compound & symmetry & case & functional & remark & result & experimental value \\
\hline
SnSi$_2$ (100) surface & I$\bar{4}$m2, No. 119 & 4.1-Å-thick slab passivated with hydrogen & LDA & - & CBM depth below vacuum 3.67 eV & - \\
cubic CdSe & F$\bar{4}$3m, No. 216 & - & PBEsol & - & volume per atom 28.0 Å³ per atom & CdSe (P63mc): volume = 28.05 Å³/atom (diffraction) \\
VAg3 & Pm-3m & (111) surface, 9.5 Å film & PBE & - & γ$_{surf}$ 0.95 J/m2 & - \\
rutile SnO$_2$ (100) surface & - & slab thickness = 11.9 Å & PW91 & - & CBM depth below vacuum 6.60 eV & SnO2 (P42/mnm): electron affinity = 4.8 eV \\
MnFe$_3$ (11$\bar{2}$0) surface & P$\bar{6}$m2, No. 187 & slab thickness = 6.1 Å & PBEsol & doubtful & mean nearest-neighbor separation 2.310 Å; distance between the top and bottom atomic planes of the slab 4.703 Å; minimum distance between any two atoms 2.289 Å & - \\
NbW$_2$ (100) surface & Fmmm, No. 69 & slab thickness = 4.8 Å & r2SCAN & - & density of states within about 0.2 eV of the Fermi energy 1.271 states/eV per atom & - \\
Cd$_2$SSe (11$\bar{2}$0) surface & P3m1, No. 156 & slab thickness = 8.6 Å & PBE & - & CBM depth below vacuum 4.30 eV & - \\
HfZrTiN3 & P3m1 & - & r2SCAN & - & unit-cell edge length a 3.159 Å; lattice parameter c 7.686 Å & - \\
MgB$_2$TiO$_6$ & R$\bar{3}$, No. 148 & substitutional Ag on the Mg site, sublattice concentration 1/4 & PBE & - & substitution energy 6.42 eV & - \\
GaAlP$_2$ (100) surface & P$\bar{4}$m2, No. 115 & slab thickness = 13.6 Å & PBEsol & - & ionization energy 5.46 eV & - \\
SnSe$_2$ (10$\bar{1}$1) surface & P6$_2$22, No. 180 & slab thickness = 10.1 Å & r2SCAN+D3(BJ) & doubtful: the cells may differ in a second way, such as a distortion that only some of them made, so their differences needn't come from the stated change & CBM depth below vacuum 5.46 eV & SnSe2 (P-3m1): electron affinity = 5.18 eV (n-type) \\
AgAl (001) surface & I4$_1$/amd, No. 141 & slab thickness = 10.5 Å & PBE & - & γ$_{surf}$ 0.93 J/m2 & - \\
TaNbCo$_4$ & F$\bar{4}$3m, No. 216 & substitutional Hf on the Ta site, sublattice concentration 1/4 & LDA & - & density of states within about 0.4 eV of the Fermi energy 1.443 states/eV per atom & - \\
MgO & F-43m & - & PBEsol & - & bulk modulus B 120 GPa & MgO (Fm-3m): bulk modulus = 164 GPa \\
FeCo3PtNi3 & P-4m2 & - & PBEsol & - & magnetic moment 1.27 μB per atom & - \\
AlIn$_2$GaN$_2$As$_2$ & P2, No. 3 & - & r2SCAN+rVV10 & doubtful: it includes the strain energy of another functional's geometry & mixing energy relative to In$_3$GaN$_2$As$_2$ and Al$_3$GaN$_2$As$_2$ in the Cmm2 structure 0.478 meV atom⁻¹ & - \\
GaSBr & Pmmn, No. 59 & two-dimensional (2D) nanosheet, 1 monolayer & PBE+D3(BJ)+SOC & - & ionization energy 6.37 eV & - \\
KSb$_2$ & C2/m, No. 12 & substitutional Sr on the K site, Sr doping level: 8.33% & r2SCAN & - & unit-cell edge length a 13.34 Å; lattice constant b 4.202 Å; lattice parameter c 8.485 Å; avg. dopant–NN distance (11 neighbors) 3.830 Å; atomic volume change ΔΩ/Ω$_0$ -1.198 % & - \\
TaMoS4 & P-3m1 & Bi substituting for S (site 1 of 4), 1 in 24 & rev-vdW-DF2 & doubtful: it includes the strain energy of another functional's geometry & substitution energy 2.32 eV & - \\
InAl$_2$GaSe$_6$ & Cm, No. 8 & two-dimensional (2D) nanosheet, 1 monolayer & HSE06@PBE & - & theoretical min. direct gap 1.204 eV & - \\
NiMoP$_2$ & P6$_3$/mmc, No. 194 & neutral antisite P on the Mo sublattice, 32 atoms/cell & PBE & - & density of states within about 0.4 eV of the Fermi energy 0.385 states/eV per atom & - \\
Ga$_4$Al$_3$Zn & Cm, No. 8 & - & PBE & - & mean bond length at the Al site for 7-fold coordination 2.717 Å; mean bond length at the Zn site for 7-fold coordination 2.671 Å & - \\
CoFe & Cmmm & (010) surface, 11.9 Å film & PBEsol & - & mean nearest-neighbor separation 2.390 Å; distance between the top and bottom atomic planes of the slab 10.04 Å; minimum distance between any two atoms 2.347 Å & - \\
ZrSnTe$_4$ & P2/m, No. 10 & two-dimensional (2D) nanosheet, 1 monolayer & PET-OMat-S (machine-learned potential) & doubtful: it includes the strain energy of another functional's geometry & ΔH$_f$ -0.47 eV atom⁻¹ & - \\